PET-MAD-S 1.6+D3(BJ) (machine-learned potential) predicts that a 2D sheet of InGaSSe [No. 8] (number of layers: 1) has an enthalpy of formation of -0.66 eV atom⁻¹. LAK predicts that Mg2Cd2SSeTe2 [No. 25] (remark: doubtful: it includes the strain energy of another functional's geometry) has an enthalpy of formation of -0.95 eV atom⁻¹. DFT-PBE gives GeHf2N4 [No. 6] (remark: doubtful: it includes the strain energy of another functional's geometry) an enthalpy of formation of -0.95 eV atom⁻¹. DFT (r2SCAN) predicts that MnP-type NiSi [No. 62] has an enthalpy of formation of -0.48 eV atom⁻¹. When NiSi (Pnma) is measured, the formation enthalpy is -89.6 kJ/mol, or -0.464 eV/atom (298 K). DFT (r2SCAN) gives Ge2BiSbTe5 [Cm] (remark: doubtful: it includes the strain energy of another functional's geometry) an enthalpy of formation of -0.07 eV atom⁻¹. RPBE gives TaNbN [No. 1] (remark: doubtful: it includes the strain energy of another functional's geometry) an enthalpy of formation of -0.81 eV atom⁻¹. SevenNet-l3i5 (machine-learned potential) predicts that Y2TaNbO8 [No. 5] has an enthalpy of formation of -3.17 eV atom⁻¹. DFT-PBE predicts that YScTaNbO8 [No. 3] (remark: doubtful: it includes the strain energy of another functional's geometry) has an enthalpy of formation of -3.12 eV atom⁻¹. DFT-PBE predicts that In2CS [No. 160] has an enthalpy of formation of 0.24 eV atom⁻¹. rSCAN predicts that Te2S [No. 5] (remark: doubtful: it includes the strain energy of another functional's geometry) has an enthalpy of formation of 0.06 eV atom⁻¹. DFT-PBE predicts that AlBN2 [No. 31] (remark: doubtful: it includes the strain energy of another functional's geometry) has an enthalpy of formation of -1.00 eV atom⁻¹. DFT (r2SCAN) predicts that La3SiI5 [No. 2] has an enthalpy of formation of -1.65 eV atom⁻¹. PW91 predicts that zinc-blende GaSb [F-43m] (remark: doubtful: it includes the strain energy of another functional's geometry) has an enthalpy of formation of -0.17 eV atom⁻¹. Experimentally, it has a formation enthalpy of -41.8 kJ/mol (298 K). DFT (r2SCAN) gives TaNb2Sb [No. 40] an enthalpy of formation of -0.29 eV atom⁻¹. WC gives VO2 [Pnma] (remark: doubtful: it includes the strain energy of another functional's geometry) an enthalpy of formation of -2.41 eV atom⁻¹. Experimentally, VO2 (P21/c) has a formation enthalpy of -716.1 kJ/mol, or -2.474 eV/atom (298 K). DFT-PBE predicts that tetragonal ZrAl3 has an enthalpy of formation of -0.49 eV atom⁻¹. As measured, it has a formation enthalpy of -206.4 kJ/mol (D023 tetragonal (tI16), 298 K, solution calorimetry in liquid Al).